First-principles data

Q: What does r2SCAN give for VTl3Se4 in Pnma?
A: The ρ is 6.49 g/cm^3, the energy above the lowest-energy combination of other phases is 7 meV per atom and the energy of cohesion is 3.28 eV atom⁻¹.

Q: What does r²SCAN+D4 give for GeSbSe in Pnna?
A: The shear modulus G is 11 GPa and the modulus of elasticity is 29 GPa.

Task: estimate the r²SCAN+rVV10 with the gap of HSE06, with independent particles result for SnGe7Te8 in R3m.
Answer: extinction coefficient k of the film at 193 nm 2.26 and film refractive index at 193 nm 1.13

Task: estimate the HSE06 result for GeSbTe3 in R-3.
Answer: net spin moment 0.0 Bohr magnetons per atom

Task: estimate the r2SCAN result for Ga6Au4K in I4/mmm.
Answer: formation energy per atom -0.3 eV atom⁻¹

Q: What does HSE06 give for wurtzite MnSe?
A: The calculated E_g is 3.2 eV.
As measured, MnSe (P63mc) has a band gap of 3.5 eV (nanostructure, optical gap).

Q: What does r2SCAN give for VScC2 in P63/mmc?
A: The formation energy per atom is -0.7 eV atom⁻¹.

Q: What does r²SCAN+rVV10 give for Cs3KBa3Zn4Sn4Te17 in R3m?
A: The ρ is 4.63 g/cm^3, the energy above the lowest-energy combination of other phases is 98 meV per atom and the energy of cohesion is 3.09 eV atom⁻¹.

Q: What does r2SCAN give for MoO2F in P4/mmm?
A: The formation energy per atom is -2.3 eV atom⁻¹.

Q: What does isotropic Eliashberg theory in PBEsol give for Hf2Ti3NbN6 in C2/m?
A: The superconducting transition temperature from isotropic Eliashberg theory is 14.8 K.

Task: estimate the r²SCAN+rVV10 result for Bi2SbTe in R-3m.
Answer: net spin moment 0.0 Bohr magnetons per atom

Q: What does phonons alone in r²SCAN, at 300 K give for Li4B3C5 in Pmm2?
A: The electron MFP at 300 K from r²SCAN is 33.1 nm.